Computed values

formula & symmetry & functional & result & measured \\
\hline
rock salt ThC & Fm$\bar{3}$m & DFT-LDA & lattice constant a 5.265 Å & a = 5.346 Å (fcc) \\
A-type Pr$_{2}$O$_{3}$ & - & HSEsol & lattice constant a 3.859 Å; lattice constant c 6.008 Å & a = 3.851, c = 5.996 Å (hexagonal La2O3 type) \\
anti-ReO3 Cu$_{3}$N & - & rVV10 & lattice constant a 3.852 Å & a = 3.8 Å (cubic) \\
orthorhombic Cs$_{2}$CdGe$_{3}$Se$_{8}$ & P2$_{1}$2$_{1}$2$_{1}$ & AM05 & lattice constant a 7.792 Å; lattice constant b 13.756 Å; lattice constant c 17.945 Å & a = 7.705, b = 12.682, c = 17.821 Å (293 K, diffraction, on the paper's own axes) \\
pyrochlore Y$_{2}$Ti$_{2}$O$_{7}$ & - & LAK & lattice constant a 10.174 Å & a = 10.09 Å (pyrochlore, X-ray diffraction) \\
tetragonal Ni$_{2}$B & I4/mcm & LAK & lattice constant a 4.989 Å; lattice constant c 4.274 Å & a = 4.993, c = 4.249 Å (CuAl2 type) \\
orthorhombic Ga$_{2}$SnGeS$_{6}$ & Fdd2 & B3LYP & lattice constant a 7.403 Å; lattice constant b 46.957 Å; lattice constant c 12.253 Å & a = 7.229, b = 45.366, c = 11.607 Å (298 K, diffraction, on the paper's own axes) \\
orthorhombic SbSBr & Pnma & r²SCAN+rVV10 & lattice constant a 8.332 Å; lattice constant b 3.948 Å; lattice constant c 9.774 Å & a = 8.178, b = 3.934, c = 9.7 Å (diffraction, on the paper's own axes) \\
cubic YbCd$_{6}$ & I23 & r²SCAN+D4 & lattice constant a 15.520 Å & a = 15.638 Å (diffraction) \\
tetragonal Zr$_{2}$Co & I4/mcm & revPBE & lattice constant a 6.361 Å; lattice constant c 5.570 Å & a = 6.364, c = 5.518 Å (diffraction) \\
wurtzite ZnS & P63mc & r²SCAN+D3 & lattice constant a 3.786 Å; lattice constant c 6.214 Å & a = 3.822, c = 6.26 Å (wurtzite, 300 K) \\
monoclinic OsGe$_{2}$ & C2/m & r²SCAN+D4 & lattice constant a 8.975 Å; lattice constant b 3.102 Å; lattice constant c 7.690 Å; cell angle β 119.19 degrees & - \\